DFT results

hybrid DFT (HSE06) predicts that gallium orthovanadate (Cmcm) has a volume of 11.5 Å³ per atom. r2SCAN+D3(BJ)+SOC gives a (11-20)-oriented surface of NbAuAl (P-6m2) (d_slab = 8.7 Å) a density of states within about 0.2 eV of the Fermi level of 0.480 states/eV per atom. r2SCAN+rVV10 gives ZrFeSb (P6₃mc) a computed band gap of 0.00 eV. DFT (PBEsol) gives Cr₄CoIr₃C₂ (Cm) a density of 13.31 g/cm³, a mean distance to the nearest neighbour of 2.180 Å, a lattice constant a of 17.32 Å, a lattice constant b of 2.699 Å, a lattice constant c of 4.652 Å and a β of the conventional cell of 95.15 °. PBEsol+D3(BJ) gives antiferroelectric potassium cyanide (remark: doubtful: it includes the strain energy of another functional's geometry) a formation energy of -0.23 eV per atom. As measured, KCN (Fm-3m) has a formation enthalpy of -26.9 kcal/mol (298 K). mBEEF predicts that MnP-type zirconium monotelluride (Pnma) has a volume of 24.2 Å³ per atom. Experimentally, ZrTe (Pnma) has a volume of 24.20 Å³/atom (293 K, diffraction). DFT (r2SCAN) predicts that a neutral Se-on-Ag antisite in Ag₃VSe₄ (P-43m) (32 atoms per supercell) has a net spin moment of the cell of 1 μB and a largest spin moment on one atom of 0.481 μB. MACE-MPA-0 (machine-learned potential) predicts that a neutral Li interstitial in CsYCdBr6 (P312) (27-atom cell, from the pure elements) (remark: doubtful: the cell's symmetry or starting geometry may have kept it from a lower structure) has a formation energy of -1.14 eV. DFT (PBEsol) gives Y₂Pt₉Sb (P4/mmm) a density of states within about 0.4 eV of the Fermi level of 0.492 states/eV per atom. BEEF-vdW gives P substituting for S (site 1 of 3) in La3MnGaS7 (P63) (1 in 14) (remark: not the ground state) a net spin moment of the cell of 9.003 μB and a largest spin moment on one atom of 4.033 μB. DFT (LDA) gives a (110)-oriented slab of LaIn (≈14 Å thick, In → Ga substitution at the outermost In sites) a density of states within about 0.2 eV of the Fermi level of 0.931 states/eV per atom. DFT (LDA) predicts that PtTeSe4 (C2/m) has a density of states within about 0.2 eV of the Fermi level of 0.395 states/eV per atom. DFT (PBEsol) gives a neutral Ag-on-Rh antisite in Ca2RhAgN (P4/mmm) (30-atom cell) a density of states within about 0.4 eV of the Fermi level of 0.386 states/eV per atom. MACE-MPA-0 (machine-learned potential) predicts that the (11-20) surface of Mg2Pb2SnS5 (R-3m) (3.9 Å film) has a surface energy of 0.14 J/m². r2SCAN+SOC predicts that a (101)-oriented surface of Ta₄NbIr₅ (P4/mmm) (d_slab = 11.3 Å) has a density of states within about 0.2 eV of the Fermi level of 0.707 states/eV per atom. DFT (r2SCAN) gives the (10-10) surface of ZrRh3Ge2 (P63/mmc) (3.7 Å film) a surface energy of 1.87 J/m².